In the lab, SiS2 (Ibam) shows a volume of 24.65 Å³/atom (diffraction). At the LDA level, orthorhombic SiS2 [Ibam] (remark: doubtful: it relaxed to a cell whose proportions differ from the given one's by over 8%) shows a volume per atom of 22.3 A^3/atom.